Calculated properties

Calculations on Ru2AsS [Pmm2] (at 10 GPa) with LDA yield a volume of 13.9 Å³/atom.
Measurements on unstrained SiO2 (P6222) find a volume of 13.23 Å³/atom (diffraction). With Tersoff (force field), we obtain for SiO2 [P6222] (-0.75% biaxial strain parallel to (10-10)) a volume of 14.2 Å³/atom.
Calculations on ZnNiLa2O6 [R-3] with PBEsol yield a volume of 11.4 Å³/atom.
With PBE, we obtain for TiZrSr2O6 [Amm2] (initial space group Amm2) a volume of 13.6 Å³/atom.
With PBEsol, we obtain for NiRuSi4 [R-3m] a volume of 13.9 Å³/atom.
Measurements on TiMnO3 (R-3) find a volume of 10.89 Å³/atom (diffraction). With MACE-MPA-0 (machine-learned potential), we obtain for TiMnO3 [R3c] a volume of 11.5 Å³/atom.
With PBEsol, we obtain for hexagonal SnTi3 a volume of 17.3 Å³/atom.
With PET-MAD-S 1.6 (machine-learned potential), we obtain for Pb2SeTe [C2/m] a volume of 32.3 Å³/atom.
With LDA, we obtain for In4CuAg [I422] a volume of 19.6 Å³/atom.
With PBEsol, we obtain for AgSrSeF [P4/nmm] a volume of 19.6 Å³/atom.
With PBE, we obtain for Zn2Mg2Si4P3N5 [P1] a volume of 13.9 Å³/atom.
Calculations on Pd3Ni3GeSi2 [P-6] with PET-OMat-S (machine-learned potential) yield a volume of 13.1 Å³/atom.
With PBE, we obtain for In2Ga2AsSb3 [Imm2] (at 0.5 GPa) a volume of 27.2 Å³/atom.
Calculations on AlCo2La2B2 [C2/c] with PBE yield a volume of 16.2 Å³/atom.
With PW91, we obtain for Al2ScInN4 [P-42m] a volume of 12.8 Å³/atom.
Calculations on Ge3Si5 [Cmm2] with r2SCAN yield a volume of 21.0 Å³/atom.